Computed values

β-InSe
functional: LDA
theoretical largest eigenvalue gap in the neighborhood of the Fermi level: 0.207 eV
theoretical E_gap (HOMO-LUMO): 0.207 eV
experiment: band gap 1.27 eV (300 K, optical absorption)

TaTiO₄ (space group I4̄m2)
functional: PBEsol
remark: doubtful: it includes the strain energy of another functional's geometry
ΔEf: -2.93 eV atom⁻¹

AlCu₅ (space group C2/m), (100)-oriented surface, film thickness 12.7 Å
functional: PBE
mean nearest-neighbour distance: 2.563 Å
z_max − z_min of the slab's atomic positions: 10.52 Å
closest atom–atom distance: 2.549 Å

Cd₅SSe₂Te₂ (space group R3m), In_Cd defect (next to 1 Se and 3 Te), 20% In substitution
functional: PBE
lattice parameter a: 4.482 Å
unit-cell parameter c: 56.12 Å
average distance from the dopant site to its 4 nearest neighbors: 2.893 Å
relative variation of the volume per atom: 3.245 %

HfTiO4 (space group P2/c), Bi substituting for Ti, 25% Bi
functional: PBE
total magnetic moment per cell: 1 Bohr magnetons
largest atomic spin magnetic moment: 0.341 Bohr magnetons

Pd6GeSi2 (space group P-62m)
functional: PET-OMat-S (machine-learned potential)
min. optical phonon freq. at Γ (imag. as negative): 25.89 cm^-1

MgZnO2, (001) film, about 9 Å thick ({100} on the underlying cubic axes), with Sn for the outermost Zn
functional: HSE06@PBE
VBM depth below vacuum: 5.77 eV

HgTe (space group F4̄3m), (110)-oriented surface, film thickness 7.0 Å
functional: PBEsol
theoretical minimum direct band gap: 0.748 eV
experiment: bulk HgTe (F-43m): band gap 0 eV (a semimetal, at an unstated temperature)